Computed values

Task: estimate the rev-vdW-DF2 result for ZnGa2STe2Se in P1 (+1.6% biaxial strain in the (100) plane).
Answer: volume 27.6 Å³/atom

Task: estimate the vdW-DF3-opt2 result for InAl5N4As2 in R3, No. 146 (ε_biax = +1.6% in the (0001) plane).
Answer: calculated band gap 0.69 eV

Q: What does r2SCAN+D3(BJ)-ATM give for VTa4MoC6 in P-3m1?
A: The formation energy is -0.56 eV/atom.

Q: What does SevenNet-0 (machine-learned potential) give for BaRh2Ga3 in P6/mmm, No. 191?
A: The formation energy is -0.63 eV/atom.

Task: estimate the r2SCAN result for Ni2B in I4/mcm, No. 140 (at 6 gigapascals).
Answer: density of states within about 0.2 eV of the Fermi level 0.568 states/eV per atom

Task: estimate the SevenNet-0 (machine-learned potential) result for AlP in P4_2/mnm, No. 136 (ε_biax = +1.5% in the (100) plane).
Answer: volume 21.5 Å³/atom

Task: estimate the vdW-DF2 result for BaAsO3 in Fm-3m, No. 225.
Answer: formation energy -2.08 eV/atom

Q: What does HSE06 give for Pb4MgS5 in R-3m?
A: The density is 6.806 g/cm³, the mean distance to the nearest neighbour is 2.888 Å, the lattice constant a is 4.101 Å, the lattice constant c is 50.93 Å and the mean distance from the Mg site to its 6 nearest neighbours is 2.729 Å.

Task: estimate the r2SCAN result for HfNb4 in R-3m, No. 166.
Answer: density of states within about 0.2 eV of the Fermi level 1.356 states/eV per atom

Q: What does HSE06 give for L12 FePd3 in Pm-3m (at 10 GPa)?
A: The magnetic moment is 1.15 μB/atom.
Experimentally, FePd3 (Pm-3m) at ambient pressure has a net moment of 1.1 μB/atom (reduced to 0 K, by magnetic induction measurements).

Task: estimate the r2SCAN result for C15 NbCr2 in Fd-3m (+0.5% biaxial strain in the (001) plane).
Answer: volume 13.8 Å³/atom
Measurements on unstrained NbCr2 (Fd-3m) find a volume of 14.13 Å³/atom (diffraction).

Task: estimate the LDA result for Ag2CdPbS4 in I-42m, No. 121.
Answer: volume 23.9 Å³/atom

Q: What does DD-r2SCANH give for Te2SeSO8 in Cm, No. 8 (ε_biax = +2% in the (010) plane)?
A: The calculated band gap is 5.19 eV.

Q: What does mBEEF give for LiLaSTe in P3m1, No. 156?
A: The formation energy is -1.86 eV/atom.

Q: What does r2SCAN give for SrMgIn2Al in I-4m2?
A: The density of states within about 0.2 eV of the Fermi level is 0.241 states/eV per atom, the Drude plasma energy (mean over directions) is 4.226 eV, the Drude plasma energy (in the basal plane) is 4.797 eV, the Drude plasma energy (along c) is 2.751 eV, the resistivity times mean free path, ρλ (mean over directions) is 25.30 10⁻¹⁶ Ω m² and the resistivity times mean free path, ρλ (in the basal plane) is 19.81 10⁻¹⁶ Ω m².

Q: What does r2SCAN give for MgSnBr6 in R-3 (+3% biaxial strain in the (0001) plane)?
A: The static dielectric constant is 12.0.